GGA-PBEsol gives CuAu2PO4 (P1) a cell volume per atom of 14.6 Å^3/atom. r²SCAN predicts that In3ZnCo8Mn4 (Pm-3m) (+1% isotropic strain within the (110) plane) (remark: doubtful) has a cell volume per atom of 13.2 Å^3/atom. HISS gives infinite-layer SrCuO2 (P4/mmm) a cell volume per atom of 13.0 Å^3/atom. r2SCAN+SOC predicts that Sc3CAs (Cmcm) has a cell volume per atom of 17.3 Å^3/atom. r²SCAN gives Ga3Ni4In (R-3m) (+4.5% uniaxial deformation along [11-20]) a cell volume per atom of 13.0 Å^3/atom. r²SCAN predicts that NiPt (Pmmn) has a cell volume per atom of 13.2 Å^3/atom. HSE gives Ruddlesden-Popper distrontium stannate (I4/mmm) (at a pressure of 3 GPa) a cell volume per atom of 14.5 Å^3/atom. SG4 predicts that Cu2ZnGeSe4 (I-4) has a cell volume per atom of 21.4 Å^3/atom. Experimentally, Cu2ZnGeSe4 (I-42m) has a volume of 21.73 Å³/atom (diffraction). r²SCAN gives In3AsSb2 (P-3m1) (-1.6% uniaxial deformation along [0001]) a cell volume per atom of 26.3 Å^3/atom. r²SCAN gives SnPtHf6 (R-3) a cell volume per atom of 20.4 Å^3/atom. optPBE-vdW predicts that Y6RuO12 (R-3) has a cell volume per atom of 13.7 Å^3/atom. MS-PBEl gives AlV3 (Cmcm) a cell volume per atom of 13.8 Å^3/atom. r²SCAN predicts that NbGaF3 (Pm-3m) has a cell volume per atom of 15.2 Å^3/atom. PET-OMat-S+D3(BJ) (machine-learned potential) predicts that HfSe2 (hafnium(IV) selenide) (R-3m) has a cell volume per atom of 24.9 Å^3/atom. GGA-PBEsol gives Ni3Al (Cmmm) a cell volume per atom of 11.0 Å^3/atom. PET-OMAD-S (machine-learned potential) gives Zn2Mg2CaSrGe4 (C222) (+1% uniaxial deformation along [001]) a cell volume per atom of 20.7 Å^3/atom. PET-OMat-S (machine-learned potential) predicts that Mn4AuC2As (P-6m2) has a cell volume per atom of 11.7 Å^3/atom. GGA-PBEsol predicts that YKCs2Br6 (P4/mmm) (P4/mmm atomic arrangement with 33% mixed pairs) has a cell volume per atom of 39.8 Å^3/atom. r²SCAN predicts that NiZrGe (Pnma) (+3% uniaxial deformation along [100]) has a cell volume per atom of 15.8 Å^3/atom. GGA-PBEsol gives rutile tantalum(IV) oxide a cell volume per atom of 11.7 Å^3/atom. Measurements on TaO2 (I41/a) find a volume of 11.31 Å³/atom (diffraction). PET-OMAD-S (machine-learned potential) predicts that ε-dititanium nitride (P42/mnm) has a cell volume per atom of 12.0 Å^3/atom. When it is measured, the volume is 12.37 Å³/atom (diffraction). r²SCAN gives Mo2AlN (P63/mmc) (+1% biaxial strain in the (11-20) plane) a cell volume per atom of 12.9 Å^3/atom. PET-OMAD-S (machine-learned potential) gives AlIn4PSb4 (R3m) a cell volume per atom of 31.5 Å^3/atom. GGA-PBEsol predicts that Ni4Co3Hf2 (C2/m) has a cell volume per atom of 12.2 Å^3/atom.